We ran PET-OMat-S (machine-learned potential) on TiPdGe (space group Pnma) and found that its V/N is 15.8 Å3/atom. Experiment gives TiPdGe (P-62m) a volume of 15.52 Å³/atom (293 K, diffraction).
When Eu2Ca2As2O (space group Cmm2) (2 + 2 superlattice) is calculated with HSE06 hybrid DFT, the enthalpy of formation is -1.77 eV per atom.
We ran TPSS on Sn2Ti4CP (space group P-3m1) (1 + 1 superlattice) and found that its DOS within ~0.4 eV of EF is 0.593 states/eV per atom.
We ran HSE06 hybrid DFT on PbSe2 (space group Pnnm) and found that its unit-cell edge length a is 5.697 Å, its length of lattice vector b is 7.381 Å, its lattice constant c is 4.588 Å, its crystallographic density Dx is 6.286 g/cm³, its average nearest-neighbour interatomic distance is 2.593 Å and its average distance from Se to the nearest atom is 2.353 Å.
When ordered Zn0.5Cd0.5S0.5Se0.25Te0.25 (space group C2) (1 + 1 superlattice) is calculated with DD-RSH-CAM, the computed VBM–CBM gap is 2.20 eV.
When PtSi2 (space group Fm-3m) is calculated with r2SCAN meta-GGA, the DOS within ~0.4 eV of EF is 0.254 states/eV per atom.
We ran DFT (PBEsol) on Rh2VMn (space group P4/mmm) (3 + 3 superlattice) (remark: not the ground state) and found that its enthalpy of formation is -0.19 eV per atom.
We ran MACE-MPA-0 (machine-learned potential) on ordered ZnSe0.25Te0.75 (space group R3m) and found that its arithmetic mean of the Voigt and Reuss shear moduli is 21.01 GPa, its isotropic Young's modulus in the Voigt–Reuss–Hill (VRH) scheme is 54.84 GPa, its elastic stiffness c11 is 80.92 GPa, its elastic stiffness c12 is 33.74 GPa, its elastic stiffness c13 is 26.67 GPa and its elastic stiffness c33 is 86.34 GPa.
We ran DFT (PBEsol) on NiCo4 (space group Immm) and found that its DOS within ~0.4 eV of EF is 1.136 states/eV per atom, its spin polarisation of the electronic states near the Fermi level is -61.53 % and its largest local magnetic moment (spin contribution) is 1.624 μB.
When Mo2B3 (space group Cmcm) is calculated with MACE-MPA-0 (machine-learned potential), the arithmetic mean of the Voigt and Reuss shear moduli is 190.1 GPa, the isotropic Young's modulus in the Voigt–Reuss–Hill (VRH) scheme is 478.9 GPa, the maximum zone-centre vibrational frequency of the computational cell is 776.6 1/cm, the Poisson's ratio (Voigt–Reuss–Hill average) is 0.260, the longitudinal sound velocity vl (polycrystalline) is 8.607 km s⁻¹ and the aggregate shear-wave velocity VS is 4.903 km s⁻¹.
When PtPdSi (space group P4/mmm) (2 + 2 superlattice) is calculated with DFT (PBEsol), the V/N is 15.2 Å3/atom.
We ran GLLB-SC on GeSe2 (space group P2_1/c) and found that its computed VBM–CBM gap is 2.72 eV. When GeSe2 (amorphous) is measured, the optical gap is 2.25 eV.